First-principles data

When tetragonal WRh$_{4}$Al$_{3}$ (I4/mmm) is calculated with PET-OMat-S (machine-learned potential) (remark: doubtful: the cell is unstable against strain in DFT), the elastic constant C11 is 320.4 GPa, the elastic constant C12 is 119.4 GPa, the elastic constant C13 is 160.5 GPa, the elastic constant C33 is 316.7 GPa and the elastic constant C44 is 82.38 GPa.
When trigonal NiRuF$_{6}$ (P312) (uniaxial strain ε = -1% along [1-100]) is calculated with r²SCAN, the net magnetic moment is 0.50 μB per atom.
When orthorhombic LaLu$_{2}$TaO$_{7}$ (Cmcm) (ε$_{biax}$ = +0.75% in the (001) plane) is calculated with r²SCAN, the median energy of the optical transitions is 9.107 eV, the energy relative to the unstrained cell is 1.226 meV/atom and the mean in-plane stress, positive in tension is 2.340 GPa.
We ran r²SCAN on monoclinic Sr$_{2}$YScAg$_{4}$Zn$_{4}$ (C2/m) and found that its density is 6.078 g/cm³, its mean distance to the nearest neighbour is 2.817 Å, its lattice constant a is 17.05 Å, its lattice constant b is 4.573 Å, its lattice constant c is 7.929 Å and its β of the conventional cell is 117.7 °.
We ran SCAN+rVV10 on GeBi2Te4 (R-3m) (remark: doubtful: it includes the strain energy of another functional's geometry) and found that its formation energy is -0.12 eV per atom. Experimentally, it has a formation enthalpy of -149.8 kJ/mol (powder, 298 K, EMF of concentration cells).
When MgCoO2 (Pmmm) is calculated with r²SCAN, the net magnetic moment is 0.00 μB per atom.
We ran LAK on tetragonal LuScSi (I4/mmm) (-3% biaxial strain in (001), no Poisson relaxation) and found that its density of states within about 0.2 eV of the Fermi level is 0.923 states/eV per atom.
When rhombohedral Ca$_{4}$Co$_{3}$Ir$_{3}$Pb$_{2}$ (R-3m) is calculated with LAK, the density of states within about 0.4 eV of the Fermi level is 0.597 states/eV per atom, the spin polarisation near the Fermi level is -33.78 % and the largest spin moment on one atom is 1.951 μB.
We ran r²SCAN on triclinic W$_{2}$Mo$_{2}$Ni (P1) (ε$_{biax}$ = +0.75% in the (001) plane) and found that its volume is 15.0 Å³ per atom.
When monoclinic Ti$_{6}$AlGa$_{2}$N$_{3}$ (C2/c) is calculated with r²SCAN, the density of states within about 0.4 eV of the Fermi level is 0.438 states/eV per atom and the energy relative to the C2/m order with 67% unlike pairs is 0.002 meV/atom.
When tetragonal La$_{12}$AlSn$_{3}$ (P4/mmm) is calculated with HSE06, the calculated band gap is 0.00 eV.
When tetragonal InGa$_{2}$AlSb$_{4}$ (I-4) is calculated with LDA, the volume is 29.1 Å³ per atom.
We ran optB86b-vdW on Rh4Zn3Sn (I4/mmm) and found that its density of states within about 0.2 eV of the Fermi level is 0.318 states/eV per atom.
We ran GGA-PBEsol on orthorhombic La$_{3}$NbO$_{7}$ (Pnma) (remark: doubtful) and found that its mean electron effective mass is 1.51 electron masses.
We ran rev-vdW-DF2 on hexagonal YPo (P6$_{3}$/mmc) and found that its elastic constant C33 is 89.33 GPa, its elastic constant C44 is 30.50 GPa, its Poisson's ratio (Hill average) is 0.310, its longitudinal speed of sound in a polycrystal is 3.332 km/s, its transverse speed of sound in a polycrystal is 1.747 km/s and its elastic Debye temperature is 183.8 K.
When cubic HfZrIrCo (F-43m) is calculated with MACE-MPA-0 (machine-learned potential) (remark: not the ground state), the bulk modulus is 166 GPa.
When trigonal BeZn$_{2}$Se$_{2}$Te (P3m1) (ε$_{biax}$ = +1.5% in the (10-10) plane) is calculated with HSE06, the mean electron effective mass is 0.16 electron masses.
We ran SCAN on rhombohedral CoPt (R-3m) (pressurized to 9 GPa) and found that its calculated band gap is 0.00 eV. In the lab, CoPt (P4/mmm) at ambient pressure shows a band gap of 0 eV (metallic, no gap).
When rhombohedral In$_{2}$NP (R3m) is calculated with r²SCAN, the density of states within about 0.2 eV of the Fermi level is 0.098 states/eV per atom.
When rhombohedral TlGaF$_{6}$ (R-3) is calculated with GW (G0W0@HSE06), the calculated band gap is 6.86 eV.
When cubic MnHfF$_{6}$ (Fm-3m) (↑↑↓↓) is calculated with r²SCAN, the largest spin moment on one atom is 4.535 μB.
When tetragonal ScAuHg (P4/mmm) (keeping the ScAuAg lattice) is calculated with WC, the density of states within about 0.2 eV of the Fermi level is 0.461 states/eV per atom.
We ran r²SCAN on WGa (I41/amd) and found that its density is 13.85 g/cm³, its mean distance to the nearest neighbour is 2.493 Å, its lattice constant a is 3.568 Å, its lattice constant c is 19.10 Å and its mean distance from the Ga site to its 2 nearest neighbours is 2.420 Å.
When orthorhombic LiHfNO (Pmmn) is calculated with GGA-PBEsol, the density is 8.529 g/cm³, the mean distance to the nearest neighbour is 2.119 Å, the lattice constant a is 3.159 Å, the lattice constant b is 4.269 Å, the lattice constant c is 6.220 Å and the mean distance from the Hf site to its 6 nearest neighbours is 2.145 Å.